Simulation summary

crystal & symmetry & system & method & remark & result & observed \\
\hline
Ba$_4$SiCl$_4$ & C2/m, No. 12 & - & PET-MAD-S 1.6+D3(BJ) (machine-learned potential) & - & volume 39.3 Å^3/atom & - \\
Ti2InN & R3m & neutral H interstitial, 28-atom cell & SOGGA & - & average DOS within approximately ±0.4 eV of the Fermi level 0.502 states/eV per atom & - \\
SrYAu2Zn2 & P-3m1 & (11-20) surface, 4.5 Å film & DFT-HSE06 & doubtful: it includes the strain energy of another functional's geometry & γ$_{surf}$ 0.97 J/m2 & - \\
Y$_4$Hf$_2$ZrO$_{12}$ & P1, No. 1 & - & DFT-HSE06 & doubtful: it includes the strain energy of another functional's geometry & alloy formation enthalpy from the P-1 parent compounds Y$_4$Zr$_3$O$_{12}$ and Y$_4$Hf$_3$O$_{12}$ -0.148 meV/atom & - \\
ZrTaN$_3$(001) surface & Pnma, No. 62 & d$_{slab}$ = 12.0 Å & HISS+SOC & - & calculated lowest direct bandgap 1.472 eV & - \\
CaRuPtSi$_2$ & I-4m2, No. 119 & point defect $\mathrm{Ga_{Si}}$, 1 out of 10 & DFT-PBEsol & - & average DOS within approximately ±0.4 eV of the Fermi level 0.368 states/eV per atom & - \\
HfTa$_2$Nb$_5$N$_8$ & P1, No. 1 & point defect $\mathrm{V_{N}}$ (q = 0) (site 1 of 8), 32-atom supercell, referenced to the pure elements & DFT-PBEsol & - & formation energy 3.01 eV & - \\
Ba2LaTaO6 & R-3 & neutral La-on-Ba antisite, 30-atom cell & AM05 & doubtful & cell spin magnetic moment 0.243 μB; maximum site-projected spin moment 0.053 μB & - \\
Zr2NiAl8 & P4/mmm & neutral Zr-on-Al antisite (site 2 of 3), 44-atom cell & DFT-r2SCAN & - & average DOS within approximately ±0.4 eV of the Fermi level 0.350 states/eV per atom & - \\
Ba2Nb5O9 & P4/mmm & Ru substituting for Nb (5-fold site), 1 in 10 & DFT-HSE06 & - & substitution energy 2.75 eV & - \\
MnAl$_2$ & Cmcm, No. 63 & point defect $\mathrm{Pb_{Al}}$ (next to 6 Al and 6 Mn), 1 out of 24 & r2SCAN+rVV10 & not the ground state & average DOS within approximately ±0.4 eV of the Fermi level 0.453 states/eV per atom; spin polarization near E$_F$ -24.79 %; cell spin magnetic moment 29.33 μB; maximum site-projected spin moment 2.921 μB & - \\
TiBr2I & Ama2 & - & MS2 & - & calculated E$_{gap}$ 0.00 eV & - \\
Nb$_2$PtSi$_2$ & P4/mbm, No. 127 & point defect $\mathrm{V_{Si}}$ (q = 0), periodic cell with 30 atoms & optB86b-vdW & - & average DOS within approximately ±0.4 eV of the Fermi level 0.575 states/eV per atom & - \\
Cu$_2$TeCl$_6$ & R-3, No. 148 & - & rev-vdW-DF2 & - & enthalpy of formation -0.65 eV atom⁻¹ & - \\
Ti2CO & I41/amd & (110) surface, 4.5 Å film & DFT-r2SCAN & - & work function Φ 3.16 eV & - \\
anti-rutile Ti$_2$N(101) surface & - & d$_{slab}$ = 7.7 Å & DFT-HSE06 & - & calculated E$_{gap}$ 0.00 eV & - \\
Sb2SeTe2 & P-1 & - & DFT (LDA) & doubtful: the gap is so narrow that the bands may be crossed or inverted & calculated lowest direct bandgap 0.029 eV & Sb2SeTe2 (alloy, R-3m): band gap = 0.24 eV (300 K, infrared transmission) \\
YIr$_2$GaSi(100) surface & P4/nmm, No. 129 & d$_{slab}$ = 10.2 Å & PET-OMat-S (machine-learned potential) & - & γ$_{surf}$ 1.54 J/m2 & - \\
Sn2GeSi2 & C2/m & - & DFT-HSE06 & doubtful & calculated E$_{gap}$ 0.31 eV & - \\
In$_2$NAs & Pmc2$_1$, No. 26 & - & DFT-r2SCAN & - & average DOS within approximately ±0.2 eV of the Fermi level 0.045 states/eV per atom & - \\
Ca$_4$PdIn(001) surface & C2/c, No. 15 & d$_{slab}$ = 11.2 Å & DFT-PBEsol & - & average DOS within approximately ±0.2 eV of the Fermi level 0.658 states/eV per atom & - \\
Cs$_2$AgCoI$_5$Cl & Cm, No. 8 & - & DFT-r2SCAN & doubtful & conduction-band effective mass 1.54 mₑ & - \\
rock-salt SnSe & Fm-3m & Co substituting for Sn, 12.5% Co & DFT-PBEsol & doubtful: the moment doesn't fit the electron count, so bands are partly filled on this k-mesh & calculated E$_{LUMO}$ − E$_{HOMO}$ 0.000 eV & - \\
SnAl$_4$O$_7$ & Pmn2$_1$, No. 31 & point defect $\mathrm{Bi_{Sn}}$, 1 out of 4 & PET-OMat-S (machine-learned potential) & - & substitution energy 1.74 eV & - \\
Ca$_2$VO$_4$ & - & slab model of the (010) surface, ≈14-Å-thick layer with the outermost Ca substituted by Mg, indices in the ordered crystal's lattice basis & DFT-HSE06 & - & net spin moment 0.14 μB/atom & - \\
BaNiF$_6$ & - & slab model of the (11-20) surface, about 11 Å thick, with bromine in place of the outermost fluorine & DFT-r2SCAN & - & average DOS within approximately ±0.2 eV of the Fermi level 0.332 states/eV per atom; spin polarization near E$_F$ -27.51 %; maximum site-projected spin moment 1.803 μB & - \\
Pb$_5$Sn$_3$Te$_8$ & Cmmm, No. 65 & point defect $\mathrm{Na_{Pb}}$ (site 3 of 3), 1 out of 10 & r2SCAN+rVV10 & doubtful: the cells may differ in a second way, such as a distortion that only some of them made, so their differences needn't come from the stated change & substitution energy -0.75 eV & - \\
CoNiCu$_3$Al$_5$ & P4mm, No. 99 & point defect $\mathrm{Al_{Co}}$ (q = 0), 40-atom supercell, referenced to the pure elements & DFT-r2SCAN & - & formation energy 2.27 eV & - \\
NiN$_2$S$_2$ & C2/m, No. 12 & - & DFT-HSE06 & - & calculated largest E$_g$ near the Fermi energy 1.008 eV; calculated E$_{LUMO}$ − E$_{HOMO}$ 1.008 eV & - \\
Na$_2$CoF$_2$Cl$_2$ & C2/m, No. 12 & - & sX-LDA & doubtful & calculated largest E$_g$ near the Fermi energy 5.717 eV & - \\
AgSnBi(11-20) surface & R-3m, No. 166 & d$_{slab}$ = 9.0 Å & DFT-r2SCAN & - & γ$_{surf}$ 0.53 J/m2 & - \\
In$_4$Al$_4$PAs$_7$ & R3m, No. 160 & point defect $\mathrm{V_{Al}}$ (q = 0) (site 3 of 4), periodic cell with 48 atoms & DFT-PBEsol & doubtful & cell spin magnetic moment 0.143 μB; maximum site-projected spin moment 0.009 μB & - \\